Simulation summary

PBE predicts that ScFeGe in #189 (+1% biaxial strain in the (10-10) plane) has an atomic volume of 16.2 Å³ per atom.
PBE+D3(BJ) gives ReMoS4 in #51 (at 2 GPa) an atomic volume of 16.5 Å³ per atom.
PET-OMat-S (machine-learned potential) gives TiCrN2 in P3m1 (+1.5% uniaxial strain along [0001]) an atomic volume of 11.5 Å³ per atom.
PBE gives W2MoO9 in #123 (at 7.5 GPa) an atomic volume of 13.6 Å³ per atom.
PET-OMAD-S (machine-learned potential) gives PbSnSSe in #160 an atomic volume of 26.0 Å³ per atom.
SevenNet-0 (machine-learned potential) predicts that Co4Cu in #8 (-3% uniaxial strain along [100]) has an atomic volume of 11.0 Å³ per atom.
SCAN predicts that IrAu in #221 has an atomic volume of 15.3 Å³ per atom.
PBEsol predicts that TiPdSi2 in #26 (+0.5% biaxial strain in the (100) plane) has an atomic volume of 14.6 Å³ per atom.
PBEsol gives Ta2NbN3 in #174 (-1% biaxial strain in the (0001) plane) an atomic volume of 11.1 Å³ per atom.
EAM (force field) predicts that ordered Zr0.5Ti0.5Cu in #99 (+0.5% biaxial strain in the (001) plane) has an atomic volume of 15.4 Å³ per atom.
Stillinger-Weber (force field) predicts that 15R-ZnS in #160 (at 6 GPa) has an atomic volume of 18.8 Å³ per atom. In the lab, ZnS (15-layer polytype, R3m) at ambient pressure shows a volume of 19.85 Å³/atom (diffraction).
PET-OMat-S (machine-learned potential) predicts that SbAlNP in #156 has an atomic volume of 19.5 Å³ per atom.
PET-OMat-S (machine-learned potential) predicts that MgS in #186 has an atomic volume of 23.1 Å³ per atom. Measurements on MgS (Fm-3m) find a volume of 17.61 Å³/atom (diffraction).
SevenNet-0 (machine-learned potential) gives Ca7La in P-6m2 (-1% biaxial strain in the (0001) plane) an atomic volume of 41.1 Å³ per atom.
SevenNet-0 (machine-learned potential) gives Nb4BCO2 in #164 an atomic volume of 11.8 Å³ per atom.
PBE gives Pr4Fe3Sb8 in #121 an atomic volume of 25.9 Å³ per atom.
PET-MAD-S 1.6 (machine-learned potential) predicts that AgCuHgI4 in #16 (-2% biaxial strain in the (001) plane) has an atomic volume of 35.5 Å³ per atom.
r2SCAN predicts that B2 CuZr (-0.5% uniaxial strain along [110]) has an atomic volume of 17.2 Å³ per atom.
rev-vdW-DF2 gives B6N5As in #8 an atomic volume of 11.5 Å³ per atom.
PBE predicts that filled skutterudite CaOs4Sb12 in #204 has an atomic volume of 24.7 Å³ per atom.
PBEsol predicts that ThCr2B6 in Immm (-2% uniaxial strain along [001]) has an atomic volume of 9.2 Å³ per atom. Experimentally, unstrained ThCr2B6 (Immm) has a volume of 9.67 Å³/atom (diffraction).
CHGNet 0.3.0 (machine-learned potential) predicts that Ti3VSi8 in #21 (+2% biaxial strain in the (001) plane) has an atomic volume of 14.0 Å³ per atom.
PET-MAD-S 1.6 (machine-learned potential) predicts that GaVO4 in #26 (-2% biaxial strain in the (001) plane) has an atomic volume of 10.6 Å³ per atom.
MACE-MPA-0 (machine-learned potential) gives In2NAs in #31 (+3.6% biaxial strain in the (001) plane) an atomic volume of 22.4 Å³ per atom.
PET-OMat-S (machine-learned potential) gives Ge4SnC3 in #156 (+1% biaxial strain in the (0001) plane) an atomic volume of 16.4 Å³ per atom.
LDA predicts that Zn7GeO8 in #8 has an atomic volume of 10.2 Å³ per atom.
PBEsol predicts that ordered Hf0.75Ti0.25O2 in #115 has an atomic volume of 10.5 Å³ per atom.
PBE gives InBAlN3 in #156 an atomic volume of 10.8 Å³ per atom.
revTPSS predicts that InSn in #221 has an atomic volume of 26.0 Å³ per atom.
GFN1-xTB (tight binding) gives SnGe in R-3m an atomic volume of 28.4 Å³ per atom.
PET-MAD-S 1.6 (machine-learned potential) gives 14H-SiC in P3m1 an atomic volume of 10.4 Å³ per atom. Experiment gives it a volume of 10.35 Å³/atom (diffraction).
PET-OMAD-S (machine-learned potential) gives ordered Sn0.75Si0.25O2 in #12 (-1% biaxial strain in the (001) plane) an atomic volume of 10.9 Å³ per atom.